First-principles data

Measurements on FeBO3 (R-3c) find a linear thermal expansion coefficient of 8 10⁻⁶/K (powder, 295 to 903 K, high-temperature X-ray diffraction). When calcite-type FeBO₃ (space group R-3c, #167) is calculated with r2SCAN+U, quasi-harmonic to first order, the thermal expansion along c at 300 K by r2SCAN+U is 12.5 10⁻⁶/K. We ran r2SCAN+U, quasi-harmonic to first order on Sr₁₀Fe₁₀O₂₉ (space group Pmmm, #47) and found that its thermal expansion along c at 300 K by r2SCAN+U is 12.5 10⁻⁶/K.